| Compound | Symmetry | Functional | Result | experimental value |
|---|---|---|---|---|
| Mg6ZrS8 | Fm-3m, no. 225 | DFT (r2SCAN) | lowest zone-center optical phonon frequency (negative if imaginary) 96.60 cm^-1; κl,avg (300 K) 3.658 W/(m·K); mean phonon thermal conductivity κph at room temperature, excluding phonon-isotope scattering 3.708 W/(m·K) | - |
| 1T-niobium ditelluride | - | vdW-DF2 | near-Fermi-level density of states (DOS, window half-width ≈ 0.2 eV) 0.830 states/eV per atom; average vF 3.317 10⁵ m/s | - |
| InGa3As3N | Pm | PET-OMAD-S (machine-learned potential) | incompressibility 75 GPa | - |
| YCu4Ga | Cmmm, no. 65 | DFT-PBEsol | incompressibility 124 GPa | - |
| Cd3Zn2S5 | R3m, no. 160 | DFT (r2SCAN) | average volume per atom 23.0 A^3/atom | - |
| Ru2Pt | P-62m, no. 189 | vdW-DF2 | near-Fermi-level density of states (DOS, window half-width ≈ 0.2 eV) 1.452 states/eV per atom | - |
| SnTi3S8 | C2/m, no. 12 | HSE06+D3(BJ) | average volume per atom 19.0 A^3/atom | - |
| lead bromide | Fm-3m, no. 225 | DFT-PBEsol | calculated electronic band gap 2.60 eV | PbBr2 (Pnma): band gap 4.1 eV (8 K, two-photon excitation spectroscopy) |